{"formula": "Cs2 Sn1 Te4 Zn2", "sg": "C2/m", "xc": "PET-OMAD-S (machine-learned potential)", "lowest zone-center optical phonon frequency (negative if imaginary) [cm-1]": 38.21}
{"formula": "α-cobalt metal", "sg": "P6_3/mmc", "case": "+1.5% shear deformation between [1-100] and [0001]", "xc": "DFT-HSE06", "remark": "doubtful: it relaxed to a cell whose proportions differ from the given one's by over 8%", "N(E) within ~0.2 eV of E_F [states/eV per atom]": 0.679, "spin polarisation of the electronic states near the Fermi level [%]": -67.93, "highest spin moment of any atom [Bohr magnetons]": 2.232, "energy relative to the unstrained structure [meV atom⁻¹]": -0.182, "shear stress [GPa]": -0.210, "measured": "unstrained Co (P63/mmc): ordered moment = 1.72 μB (for Co, 0 K, neutron diffraction)"}
{"formula": "Mg1 Ti5", "sg": "P-6m2", "xc": "WC", "mean atomic volume [A^3/atom]": 17}
{"formula": "Rb1 S2 Sc1", "sg": "P6_3/mmc", "xc": "SOGGA", "lowest zone-center optical phonon frequency (negative if imaginary) [cm-1]": 59.63}
{"formula": "Cl1 Sc1 Se1", "sg": "P6_3mc", "xc": "r²SCAN+D3(BJ)", "a-axis length [Å]": 3.774, "c-axis length [Å]": 12.05, "density ρ [g/cm^3]": 3.561, "avg. NN distance r_NN [Å]": 2.615, "Sc–neighbour distance averaged over the 6 closest atoms [Å]": 2.625}
{"formula": "Ga3In2As4Sb", "sg": "R3m", "xc": "DFT-PBEsol", "remark": "doubtful", "phonon thermal conductivity along the c-axis at 300 K [W m-1 K-1]": 3.358}
{"formula": "Co1 Ni1 O2 Te2", "sg": "P4mm", "xc": "TASK", "magnetic moment per atom [μB/atom]": 0.5}
{"formula": "ordered In0.5Ga0.5Te", "sg": "P4/mmm", "xc": "DFT-r2SCAN", "electrical resistivity at 300 K [μΩ cm]": 30}
{"formula": "tantalum tetratelluride", "sg": "P4/mcc", "xc": "DFT-HSE06", "mean atomic volume [A^3/atom]": 30, "measured": "TaTe4 (P4cc): volume = 28.89 Å³/atom (diffraction)"}
{"formula": "TaNiGa", "sg": "F-43m", "xc": "PET-OMat-S (machine-learned potential)", "compression modulus [GPa]": 162}
{"formula": "Cr3 N2", "sg": "R-3m", "case": "-1.6% axial strain in the [1-100] direction", "xc": "DFT-PBEsol", "lowest zone-center optical phonon frequency (negative if imaginary) [cm-1]": 179.2}
{"formula": "Bi1 S2 Sc1", "sg": "C2/c", "xc": "DFT-HSE06", "N(E) within ~0.2 eV of E_F [states/eV per atom]": 0.119}
{"formula": "C1 Cu3", "sg": "R-3c", "case": "lattice fixed to that of Ni3C", "xc": "DFT (LDA)", "N(E) within ~0.4 eV of E_F [states/eV per atom]": 0.498}
{"formula": "Au1 Ca2 Mg1", "sg": "P4/mmm", "case": "lattice fixed to that of Ca2AuAg", "xc": "DFT-HSE06", "N(E) within ~0.2 eV of E_F [states/eV per atom]": 0.737, "average electron speed at the Fermi level [10⁵ m/s]": 5.242}
{"formula": "Al4 As1 P1 Sb2", "sg": "I-4", "xc": "BEEF-vdW", "formation energy [eV atom⁻¹]": -0.3}
{"formula": "3R-MoS2", "sg": "R3m", "xc": "HSE06+D3", "lowest zone-center optical phonon frequency (negative if imaginary) [cm-1]": 301.2}
{"formula": "Mg1 S2 Se4 Zn5", "sg": "Cm", "case": "-1.5% uniaxial deformation along [001], cell otherwise fixed", "xc": "HSE03", "computed electronic band gap [eV]": 2.6}
{"formula": "Bi1 Sb1 Te3", "sg": "P2/m", "xc": "r²SCAN+D4", "formation energy [eV atom⁻¹]": -0.2}
{"formula": "In6 Ir1", "sg": "P4/mmm", "case": "ε_biax = +1.5% in the (110) plane", "xc": "DFT-HSE06", "remark": "doubtful", "N(E) within ~0.2 eV of E_F [states/eV per atom]": 0.424}
{"formula": "palmierite-type Ba3Nb2O8", "sg": "R-3m", "xc": "r²SCAN+rVV10", "computed direct band gap [eV]": 5.374}
{"formula": "Ba2 Hf1 S2 Te2", "sg": "I4/mmm", "xc": "SevenNet-l3i5 (machine-learned potential)", "arithmetic mean of the Voigt and Reuss shear moduli [GPa]": 17.82, "Young's modulus (Voigt–Reuss–Hill average) [GPa]": 46.70, "C11 [GPa]": 90.31, "C12 [GPa]": 36.63, "C13 [GPa]": 19.15, "C33 [GPa]": 55.95}
{"formula": "Ga1 Ir2 Ti1", "sg": "Fm-3m", "xc": "DFT-PBEsol", "lowest zone-center optical phonon frequency (negative if imaginary) [cm-1]": -42.16}
{"formula": "Ga4 N1 P3", "sg": "Cm", "xc": "PET-OMAD-S (machine-learned potential)", "speed of sound (longitudinal, polycrystalline) [km s⁻¹]": 5.955, "transverse elastic wave velocity in the polycrystal [km s⁻¹]": 3.371, "Debye temperature Θ_D from the average sound velocity [K]": 428.4}
{"formula": "Ag2ZnSiS2Te2", "sg": "C2", "xc": "B3LYP", "mean atomic volume [A^3/atom]": 27}
{"formula": "Au1 Cu1 Ge2 Lu2", "sg": "P3m1", "xc": "PET-OMAD-S (machine-learned potential)", "lowest zone-center optical phonon frequency (negative if imaginary) [cm-1]": 82.26}
{"formula": "Al2 Rh1 Ti1", "sg": "P-6m2", "xc": "PET-OMAD-S (machine-learned potential)", "formation energy [eV atom⁻¹]": -0.5}
{"formula": "Rh1 Sc1 Si1", "sg": "P-62m", "xc": "DFT-HSE06", "computed electronic band gap [eV]": 0.0}
{"formula": "molybdenum mononitride", "sg": "R3m", "case": "lattice fixed to that of TiN", "xc": "DFT-PBEsol", "computed electronic band gap [eV]": 0.0, "measured": "unstrained MoN (hexagonal, ordered, P63mc): band gap = 0 eV (a metal, no gap)"}
{"formula": "Rb2PoI6", "sg": "I4/m", "xc": "DFT-PBEsol", "remark": "without LO-TO splitting", "highest optical phonon frequency at Γ [cm-1]": 139}
{"formula": "ordered Sn0.4Ge0.6", "sg": "Imma", "xc": "DFT-HSE06", "computed electronic band gap [eV]": 0.0}
{"formula": "C2 Nb4 P1 Si1", "sg": "P-6m2", "xc": "PET-OMAD-S (machine-learned potential)", "compression modulus [GPa]": 208}
{"formula": "AlPS2Se2", "sg": "P1", "xc": "MN12-SX", "computed electronic band gap [eV]": 2.9}